Computed values

Crystal, Symmetry, Case, Method, Remark, Result, lab value
LiAlNb2O6, Pmm2, -, GGA-PBEsol, -, average DOS within approximately ±0.2 eV of the Fermi level 0.422 states/eV per atom, -
ordered GeS0.5Se0.5, R-3m, -, optB88-vdW, -, cell volume per atom 21.8 Å^3/atom, -
defect chalcopyrite CdGa2Te4, I-4, +1.5% uniaxial strain along [001], GGA-PBEsol, -, cell volume per atom 31.4 Å^3/atom, unstrained CdGa2Te4 (I-4): volume = 31.32 Å³/atom (diffraction)
CaCl2-type CaBr2, -, -, LDA, doubtful: it includes the strain energy of another functional's geometry, ΔH_f -2.35 eV atom⁻¹, formation enthalpy = -161.3 kcal/mol
GaB5N3As3, P-6m2, -, rev-vdW-DF2, -, volumetric mass density 3.868 g/cm³; mean nearest-neighbour (NN) spacing 1.821 Å; a-axis length 3.125 Å, -
MoSnTe4, P-6m2, -, optB88-vdW, -, ΔH_f -0.01 eV atom⁻¹, -
TiSi2, Fm-3m, -, PW91, doubtful: it includes the strain energy of another functional's geometry, ΔH_f 0.15 eV atom⁻¹, TiSi2 (Fddd): formation enthalpy = -171 kJ/mol (solute-solvent drop calorimetry)
delafossite CuInO2, R-3m, ε_biax = -2% in the (0001) plane, GGA-PBE, doubtful, out-of-plane strain ε_⊥ for the (0001) orientation 1.235 %, -